Simulation summary

formula; symmetry; case; expt.; theory; calculated energy band gap [eV]
LaAgSeSO8; P3m1; -; -; TPSSh; 3.8
Zr2S3; C2/m; -0.75% uniaxial strain along [100]; -; BLYP; 0.0
Cd1 La1 O1 P1; R-3m, No. 166; -; -; HSE06; 2.1
Cd1 Pb3 Se2 Te2; R3m, No. 160; -; -; MN12-SX; 1.3
Ni2 Pd1 Pt1 Si4 Zr4; Pm, No. 6; -; -; HSE06; 1.0
S4 Sc5 Si1; I4/m, No. 87; -; -; HSE06; 0.0
gamma-MoC; -; +1.8% shear strain between [0001] and [11-20]; unstrained MoC (NaCl type, Fm-3m): band gap = 0 eV (a metal, no gap); HSE06; 0.0
Mo1 O3; Cmcm, No. 63; +0.8% biaxial strain in the (100) plane; unstrained Mo1 O3 (orthorhombic layered, Pnma): band gap = 3.0 eV; LDA; 0.0
Hg3 Mg2 S5; I-4m2, No. 119; -; -; HSE06; 1.7
MgHg2S3; Cm; Imm2 order; -; DD-PBE0; 1.4
Hg1 In1 La1 Te3; Cmcm, No. 63; -; -; HSE06; 1.0
Cd1 Ge1 Rb2 Se4; I-4, No. 82; -; -; GW (G₀W₀@r²SCAN); 3.0